Formula	Symmetry	Theory	Mean plasma energy ħω_p [eV]	measured
Sc₂AsS	P4/mmm	r²SCAN, from the Fermi surface	4.73	-
AlW	P4/nmm	r²SCAN, from the Fermi surface	4.57	-
CaTi3N4	R-3m	r²SCAN, from the Fermi surface	3.78	-
PtTe2	P-3m1	r²SCAN, from the Fermi surface	4.31	plasma energy 3.43 eV (in the basal plane, at 10 K, from infrared reflectivity, on a single crystal)
AlB2-type TiB₂	-	r²SCAN, from the Fermi surface	3.79	-
Sr2AlGeO6	Fm-3m	r²SCAN, from the Fermi surface	2.32	-
Sn₃Zr₅S	P6₃/mcm	r²SCAN, from the Fermi surface	2.43	-
Rh₂S	Fm-3m	r²SCAN, from the Fermi surface	3.25	-
ordered CuSiAs₁.₅P₀.₅	Cmm2	r²SCAN, from the Fermi surface	3.67	-
RhGe₂	Fm-3m	r²SCAN, from the Fermi surface	6.33	-
YBeSi2	Cmcm	r²SCAN+rVV10, from the Fermi surface	5.12	-
AlZn₄Cu₅	R-3m	r²SCAN, from the Fermi surface	8.79	-
Sn₂Au₃	R-3m	r²SCAN+rVV10, from the Fermi surface	8.20	-
SbI₄	P-43m	r²SCAN+rVV10, from the Fermi surface	2.44	-
Nb₅Si₃	I4/mcm	r²SCAN, from the Fermi surface	2.99	-
CaY2S3	P63/mmc	r²SCAN, from the Fermi surface	3.63	-
BiNa	P4/mmm	r²SCAN+rVV10, from the Fermi surface	7.76	-
LaY4Te6	Cmcm	r²SCAN+rVV10, from the Fermi surface	2.76	-
Ag₂LiSb	P6₃/mmc	r²SCAN, from the Fermi surface	2.42	-
AgMg₂B₃	P-3m1	r²SCAN, from the Fermi surface	4.85	-
Nb₂S	P4/nmm	r²SCAN, from the Fermi surface	3.65	-
TiNiTe₃	R-3	r²SCAN, from the Fermi surface	1.58	-
IrCa₃N₃	Cmcm	r²SCAN, from the Fermi surface	1.50	-
LaTe₃S	P4/nmm	r²SCAN+rVV10, from the Fermi surface	6.44	-
SiB2	P6/mmm	r²SCAN, from the Fermi surface	12.17	-
Ni₂TiMg₂	P-3m1	r²SCAN, from the Fermi surface	4.53	-
BiSb₂As	P4mm	r²SCAN+rVV10, from the Fermi surface	2.34	-
KBa3Ti2Nb2O12	P-4m2	r²SCAN, from the Fermi surface	2.57	-
Pd₂NiTi	Cmcm	r²SCAN, from the Fermi surface	2.14	-
BiRu₂Y₅	I4/mcm	r²SCAN+rVV10, from the Fermi surface	2.46	-
W3O6(P2O7)	Pnma	r²SCAN+rVV10, from the Fermi surface	2.19	-
Nb₂TiInO₆	P6₃/mcm	r²SCAN, from the Fermi surface	2.28	-